Computed values

- monoclinic CdGa2SnO6 [C2/c, #15], Bi-on-Sn substitution (Bi_Sn), on 1 of 4 sublattice sites: DFT-r2SCAN lattice constant a 10.90 Å, lattice constant b 9.296 Å, lattice constant c 5.979 Å, mean distance from the doped site to its 6 nearest neighbours 2.243 Å, change in volume per atom 1.661 %
- trigonal Cr3Fe3GeAs2 [P31m, #157], Au-on-Fe substitution (Au_Fe), on 1 of 9 sublattice sites: DFT-PBEsol (remark: doubtful) lattice constant a 6.008 Å, lattice constant c 3.678 Å, mean distance from the doped site to its 12 nearest neighbours 2.697 Å, change in volume per atom 3.548 %
- rhombohedral MgFeBi2O6 [R3, #146], Li-on-Mg substitution (Li_Mg), on 1 of 4 sublattice sites: DFT-r2SCAN lattice constant a 5.480 Å, lattice constant c 13.52 Å, mean distance from the doped site to its 6 nearest neighbours 2.120 Å, change in volume per atom -4.102 %
- Ta7NbN8 [C2], O substituting for N (site 4 of 4), 1 in 24: DFT-r2SCAN lattice constant a 6.478 Å, lattice constant b 5.091 Å, lattice constant c 10.53 Å, mean distance from the doped site to its 6 nearest neighbours 2.252 Å, change in volume per atom 0.068 %
- rhombohedral Y4CuZn2Ga [R-3m, #166]: DFT-r2SCAN lattice constant a 5.010 Å, lattice constant c 24.55 Å
- tetragonal Fe8Co [I4/mmm, #139]: DFT-r2SCAN lattice constant a 8.562 Å, lattice constant c 2.854 Å, density 8.028 g/cm³, mean distance to the nearest neighbour 2.456 Å, shortest distance between two atoms 2.451 Å
- La9ScSn2 [P4/mmm], Al substituting for Sn, 1 in 4: DFT-r2SCAN lattice constant a 5.052 Å, lattice constant c 15.32 Å, mean distance from the doped site to its 12 nearest neighbours 3.550 Å, change in volume per atom -0.575 %
- rhombohedral Ti3ZnN [R-3m, #166]: DFT-r2SCAN lattice constant a 5.779 Å, lattice constant c 7.076 Å, density 5.428 g/cm³, mean distance to the nearest neighbour 2.212 Å, mean distance from N to its 6 nearest neighbours 2.043 Å
- monoclinic Cd3HgSe2Te2 [Cm, #8], Sb-on-Te substitution (Sb_Te) (next to 2 Cd and 2 Hg), on 1 of 8 sublattice sites: DFT-r2SCAN lattice constant a 16.69 Å, lattice constant b 4.431 Å, lattice constant c 7.804 Å, mean distance from the doped site to its 4 nearest neighbours 2.749 Å, change in volume per atom -0.339 %
- orthorhombic Pb2SnS3 [Immm, #71]: DFT-r2SCAN lattice constant a 4.187 Å, lattice constant b 5.925 Å, lattice constant c 12.57 Å, density 6.704 g/cm³, mean distance to the nearest neighbour 2.939 Å, shortest distance between two atoms 2.916 Å
- tetragonal BaPdSi3 [I4mm, #107], Bi-on-Si substitution (Bi_Si) (5-fold site), on 1 of 15 sublattice sites: DFT-r2SCAN lattice constant a 4.480 Å, lattice constant c 10.29 Å, mean distance from the doped site to its 5 nearest neighbours 2.903 Å, change in volume per atom 3.518 %
- tetragonal ZrTiZnGa [I-4m2, #119]: DFT-r2SCAN lattice constant a 4.181 Å, lattice constant c 7.740 Å, density 6.732 g/cm³, mean distance to the nearest neighbour 2.848 Å, shortest distance between two atoms 2.848 Å
- tetragonal Ta4Nb [I4/m, #87]: DFT-r2SCAN lattice constant a 7.387 Å, lattice constant c 3.307 Å
- rhombohedral SnZnGe2O6 [R3, #146]: DFT-r2SCAN lattice constant a 5.235 Å, lattice constant c 13.27 Å
- κ-Co3AlC [Pm-3m, #221]: DFT-r2SCAN lattice constant a 3.686 Å
- SrTiN2, (100) film, about 10 Å thick: DFT-PBEsol lattice constant a 3.855 Å, lattice constant b 7.646 Å, mean distance to the nearest neighbour 2.041 Å, height between the outermost atoms 7.817 Å
- orthorhombic La2Au3AgAl4 [C222, #21], Pb-on-Al substitution (Pb_Al) (site 2 of 3), on 1 of 12 sublattice sites: DFT-r2SCAN lattice constant a 6.343 Å, lattice constant b 6.332 Å, lattice constant c 10.61 Å, mean distance from the doped site to its 4 nearest neighbours 2.811 Å, change in volume per atom 2.017 %
- ZnMnAsO [P4mm]: DFT-r2SCAN lattice constant a 3.911 Å, lattice constant c 9.351 Å
- hexagonal HfZrB4 [P6/mmm, #191], Na-on-Zr substitution (Na_Zr), on 1 of 4 sublattice sites: DFT-r2SCAN lattice constant a 3.145 Å, lattice constant c 7.088 Å, mean distance from the doped site to its 12 nearest neighbours 2.569 Å, change in volume per atom 0.366 %
- Ag2ZnAlTe4 [I-4], In substituting for Al, 1 in 4: DFT-r2SCAN lattice constant a 6.327 Å, lattice constant c 12.24 Å, mean distance from the doped site to its 4 nearest neighbours 2.801 Å, change in volume per atom 1.223 %
- orthorhombic LaZr2NiN4 [Cmcm, #63], Co-on-Ni substitution (Co_Ni), on 1 of 4 sublattice sites: DFT-r2SCAN lattice constant a 3.293 Å, lattice constant b 11.11 Å, lattice constant c 11.16 Å, mean distance from the doped site to its 4 nearest neighbours 1.930 Å, change in volume per atom 0.381 %
- BaHf3N4 [P63/mmc], Cl substituting for N (3-fold site), 1 in 24: DFT-r2SCAN lattice constant a 3.288 Å, lattice constant c 23.54 Å, mean distance from the doped site to its 3 nearest neighbours 2.597 Å, change in volume per atom 2.300 %
- orthorhombic pentatantalum trisilicide [Fmmm, #69], Pt-on-Si substitution (Pt_Si) (10-fold site), on 1 of 12 sublattice sites: DFT-r2SCAN lattice constant a 9.267 Å, lattice constant b 9.271 Å, lattice constant c 11.85 Å, mean distance from the doped site to its 10 nearest neighbours 2.798 Å, change in volume per atom 0.764 %
- Ti2RuNi2Al5 [P4/mmm]: DFT-r2SCAN lattice constant a 2.906 Å, lattice constant c 16.42 Å, density 5.377 g/cm³, mean distance to the nearest neighbour 2.595 Å, shortest distance between two atoms 2.484 Å
- corundum-type Ti2O3 [R-3c], Ir substituting for Ti, 1 in 16: DFT-r2SCAN lattice constant a 5.071 Å, lattice constant c 13.96 Å, mean distance from the doped site to its 6 nearest neighbours 2.088 Å, change in volume per atom 0.493 %
- β-Ti3Au, As-on-Au substitution (As_Au), on 1 of 8 sublattice sites: DFT-r2SCAN lattice constant a 5.076 Å, mean distance from the doped site to its 12 nearest neighbours 2.845 Å, change in volume per atom -0.460 %
- orthorhombic TiSnSb [Fddd, #70]: DFT-r2SCAN lattice constant a 5.481 Å, lattice constant b 9.800 Å, lattice constant c 19.49 Å, density 7.316 g/cm³, mean distance to the nearest neighbour 2.867 Å, shortest distance between two atoms 2.808 Å [expt.: a = 5.489, b = 9.845, c = 19.151 Å (diffraction, on the paper's own axes)]
- Ca2SiS4 [Fddd], Na substituting for Ca, 1 in 8: DFT-r2SCAN lattice constant a 7.411 Å, lattice constant b 12.06 Å, lattice constant c 15.17 Å, mean distance from the doped site to its 6 nearest neighbours 2.924 Å, change in volume per atom -0.006 %
- rhombohedral Sc8As3Te4S [R-3m, #166]: DFT-r2SCAN lattice constant a 7.910 Å, lattice constant c 19.98 Å
- HfTiMn4 [F-43m], Mo substituting for Ti, 1 in 4: DFT-r2SCAN (remark: doubtful) lattice constant a 6.908 Å, mean distance from the doped site to its 16 nearest neighbours 2.888 Å, change in volume per atom 0.064 %
- chalcopyrite magnesium silicon phosphide [I-42d, #122], Cl-on-P substitution (Cl_P), on 1 of 32 sublattice sites: DFT-r2SCAN lattice constant a 5.717 Å, lattice constant c 10.28 Å, change in volume per atom 0.713 %
- orthorhombic Mg5Y6Bi [Immm, #71]: DFT-r2SCAN lattice constant a 5.399 Å, lattice constant b 7.530 Å, lattice constant c 16.21 Å